Simulation summary

Calculations on CoSbS in P213 (-0.5% uniaxial strain along [001]) with DFT (LDA) yield an electron effective mass m* of 3.76 m_0. With AM05, we obtain for LaNb2O8Y in I-4, tetragonal (remark: doubtful) an electron effective mass m* of 3.25 m_0. With DFT (PBEsol), we obtain for a nanosheet of Ga2SeTe (remark: without LO-TO splitting) a highest-frequency Γ mode without LO–TO splitting of 297 cm⁻¹. With PBE+D3(BJ), we obtain for AuO2 (gold dioxide) in Cmcm, orthorhombic (ε = +1.6% along [100], all other strain components zero) a ⟨dNN⟩ of 1.994 angstrom, a minimum distance from O to its nearest neighbors of 1.993 angstrom and a first-shell O bond distance (max.) of 1.996 angstrom. Calculations on NiPdSi4 in R-3m, rhombohedral with PET-OMat-S (machine-learned potential) yield an atomic volume of 14.8 Å3/atom. With DFT (PBEsol), we obtain for AgAl in P4/mmm, tetragonal an atomic volume of 16.3 Å3/atom. Measurements on AgAl (R-3m) find a volume of 17.18 Å³/atom (diffraction). With SCAN, we obtain for OS3Zn4 in Cm, monoclinic (+2.4% (010) biaxial strain, out-of-plane dimension fixed) a calculated bandgap of 0.98 eV. Calculations on CoCr3O6 in Pc, monoclinic with DFT (r2SCAN) yield a calculated lowest unoccupied minus highest occupied band energy on the Brillouin-zone sampling grid (can exceed the band gap, 0 if smaller than 0.1 eV) of 1.11 eV.